When cadmium metatantalate [P4₂/mnm] is calculated with hybrid DFT (HSE06), the calculated minimum direct band gap is 4.27 eV.
When monoclinic InGaO₃ [C2/m] is calculated with DFT (r2SCAN), the magnetization M is 0.00 μ_B/atom.
When RbNaLiCuTe2 [P-4m2] is calculated with HSE06+D3, the V/N is 24.7 A^3/atom.
We ran HSE06 (on a learned potential's structures, which DFT didn't relax again where its forces were small, with any size correction from that potential's own relaxations, and in HSE06's lattice) on Ba5 Mg1 O15 Sc2 W2 [R3̄m] (ion: H, by: interstitial, directions: 1) and found that its hydrogen interstitial migration energy along the most favorable pathway (HSE06) is 0.24 eV.
We ran DFT (r2SCAN) on In1 Pd1 Tl2 [Cmce] and found that its formation enthalpy is -0.19 eV per atom.
When Cu2 Nd2 O5 [Pbam] is calculated with hybrid DFT (HSE06) (remark: 4f levels left out), the calculated minimum direct band gap is 3.34 eV.
When As4 Ge3 Pt7 Ti6 [R3] is calculated with DFT (r2SCAN), the magnetization M is 0.00 μ_B/atom.
We ran DFT (r2SCAN) on Au1 B2 Cr2 (001) [I4̄m2] and found that its surface energy is 1.42 J/m².
When K5TlBi4S10 [R-3m] is calculated with r2SCAN+rVV10, the bulk modulus K is 45 GPa.
When Be1 Te2 Zn1 (010) [Pna2₁] is calculated with the study of adsorption in HSE06+D4 (starting from r2SCAN's structures), the energy of adsorption of CO from the D4-corrected HSE06 hybrid functional is -0.79 eV.
When O3-NaRhO₂ is calculated with hybrid DFT (HSE06), the calculated minimum direct band gap is 3.37 eV, the theoretical density is 6.13 g/cm3 and the ΔE vs. competing phases is -152 meV/atom. As measured, it has a band gap of 1.8 eV (298 K, UV-vis diffuse reflectance).
When Ag3 Eu1 Ir3 Mg1 O32 S8 (001) [C2/m] is calculated with DFT (r2SCAN), the surface energy is 0.57 J/m².
When barium metatantalate [P3̄1m] is calculated with DD-r2SCANH with spin-orbit coupling, the calculated Eg is 7.19 eV. Measurements on BaTa2O6 (orthorhombic) find a band gap of 4.1 eV.
We ran DFT (r2SCAN) on Ag2Hg2InV3O12 [Cc] and found that its bulk modulus K is 87 GPa.
When ordered Mg₀.₁₂₅Zn₀.₈₇₅O [P3m1] is calculated with DFT (r2SCAN), the V/N is 11.8 A^3/atom.
We ran DFT (r2SCAN) on Cu1 Hg1 P5 Si3 (001) [C2] (remark: may be polar) and found that its surface energy is 0.78 J/m².